DFT results

Task: estimate the DD-r2SCANH with spin-orbit coupling result for BaPbGaTaO6 (F-43m).
Answer: difference between the lowest direct and fundamental band gaps (E_dir − Eg) in DD-r2SCANH 0.22 eV

Q: What does DFT-r2SCAN give for monoclinic Y4Zr5W2C8 (C2/m, No. 12)?
A: The B0 is 150 GPa.

Task: estimate the DFT-r2SCAN result for tetragonal Mo5Si (P4_2/mmc, No. 131) (spin polarization neglected).
Answer: formation energy from the elements -0.14 eV per atom

Task: estimate the DFT-r2SCAN result for orthorhombic CsAlGeO4 (Pmma, No. 51).
Answer: mass per unit volume 4.18 g/cc and cohesive energy 5.21 eV per atom

Task: estimate the DFT-r2SCAN result for the (0001) surface of Fe3GaGe2 (P6/mmm).
Answer: E_vac − EF 5.09 eV

Q: What does DFT-r2SCAN give for a (011)-oriented surface of orthorhombic ScInHfO5 (Pnma, No. 62)?
A: The ionisation energy is 6.35 eV.

Q: What does DFT-PBEsol give for rhombohedral sodium niobate (R3c, No. 161)?
A: The total magnetic moment per atom is 0.00 μ_B/atom.

As measured, HoAl2 (Fd-3m) has a saturation moment per atom of 3.05 μB.
Task: estimate the DFT-r2SCAN result for HoAl2 (Fd-3m) (remark: 4f moments left out).
Answer: total magnetic moment per atom 0.00 μ_B/atom

Task: estimate the band alignment (HSE06, as a correction to r2SCAN+rVV10) result for the (11-20) surface of rhombohedral CsGeBr3 (R3m) (against: TiO2) (remark: about 0.3 eV more on a face of like energy).
Answer: CBO with respect to rutile TiO2 (HSE06, lowest-energy surface) 1.28 eV

Experimentally, NaBr (Fm-3m) has a volume of 26.65 Å³/atom (305 K, diffraction).
Q: What does r2SCAN+rVV10 give for cubic sodium bromide (F-43m, No. 216)?
A: The average volume per atom is 34.2 Å³ per atom.

Q: What does r2SCAN with the RPA's correction give for a neutral palladium vacancy defect (VPd) in hexagonal SrPd3Be2 (P6/mmm, No. 191)?
A: The RPA-corrected E_f(V_Pd) is 2.60 eV.

Task: estimate the DFT-HSE06 result for monoclinic Cs2Cu2ThS4 (C2/m, No. 12).
Answer: theoretical Eg^dir 2.10 eV and mass per unit volume 5.29 g/cc

Q: What does DFT-r2SCAN give for orthorhombic Zr3Al2Si (Fddd, No. 70)?
A: The mass per unit volume is 5.12 g/cc, the energy relative to competing phases is 43 meV per atom, the cohesive energy is 5.50 eV per atom and the density of states at the Fermi level is 0.58 per eV per atom.

Q: What does DFT-r2SCAN give for tetragonal MnFe2Hg (P4/nmm, No. 129)?
A: The shear modulus G is 20 GPa and the E-modulus is 55 GPa.

Q: What does DFT-r2SCAN give for orthorhombic BaNdAlO4 (P2_12_12_1, No. 19) (remark: 4f levels left out)?
A: The theoretical band gap is 4.83 eV.

Task: estimate the DFT-r2SCAN result for Hf19C12Te5 (P3m1).
Answer: theoretical band gap 0.00 eV

Q: What does DFT-r2SCAN give for tetragonal CaFe4Si2 (P4_2/mnm, No. 136)?
A: The average volume per atom is 14.5 Å³ per atom.

Task: estimate the r2SCAN+U result for monoclinic Ni3Mn3V4O16 (C2, No. 5).
Answer: shear modulus G 61 GPa and E-modulus 158 GPa

Q: What does r2SCAN+U+rVV10 give for a (0001)-oriented surface of rhombohedral KNi4O8 (R-3m, No. 166)?
A: The surface energy per unit area is 0.36 J m⁻².

Q: What does DFT-r2SCAN give for orthorhombic SmCoGe2 (Cmcm, No. 63)?
A: The formation energy from the elements is -0.64 eV per atom.

Q: What does DFT-HSE06 give for rhombohedral CsSiCl2F3 (R3, No. 146)?
A: The theoretical Eg^dir is 7.49 eV.

Q: What does r2SCAN+rVV10 give for a neutral S vacancy in Pb5La2S8 (C2/m)?
A: The net magnetic moment of the vacancy supercell relative to the pristine supercell is 0.00 μ_B.

Q: What does DFT-r2SCAN give for a (0001)-oriented surface of hexagonal Ti4Ta2Ge3C4 (P-6m2, No. 187)?
A: The surface energy per unit area is 1.43 J m⁻².

Task: estimate the DFT-r2SCAN result for lanthanum dititanate pyrochlore.
Answer: B0 189 GPa

Q: What does DFT-r2SCAN give for cubic ErPt4In (F-43m, No. 216) (remark: 4f moments left out)?
A: The total magnetic moment per atom is 0.00 μ_B/atom.

Q: What does r2SCAN+rVV10 give for CaIn2S4 (I-4)?
A: The formation energy from the elements is -1.17 eV per atom.

Q: What does DFT-r2SCAN give for Mg4Al6S13 (I-43m)?
A: The total magnetic moment per atom is 0.00 μ_B/atom.

Task: estimate the DFT-r2SCAN result for orthorhombic CuNi2Se6 (Pnnm, No. 58).
Answer: largest atomic magnetic moment 1.06 μ_B, magnetic polarization J 0.00 T, magnitude of the spin polarisation of the Fermi-level density of states 0.00 % and lowest energy among non-FM spin configurations, referenced to FM -46 meV per magnetic atom

Q: What does DFT-r2SCAN give for a (0001)-oriented surface of rhombohedral LaScHf2N4 (R-3m, No. 166)?
A: The surface energy per unit area is 1.64 J m⁻².

Task: estimate the DFT-r2SCAN result for MgPt5Ag3 (P31m).
Answer: mass per unit volume 15.40 g/cc, energy relative to competing phases 84 meV per atom, cohesive energy 4.52 eV per atom and density of states at the Fermi level 0.51 per eV per atom

Q: What does DFT-r2SCAN give for a (112)-oriented surface of tetragonal Cu2BeSiTe4 (I-42m, No. 121) (remark: may be polar)?
A: The surface energy per unit area is 0.45 J m⁻².

Q: What does the study of a magnetic slab (r2SCAN) give for CoSeS (P213)?
A: The increase in the most magnetic element's local moment at the surface is 0.00 μ_B.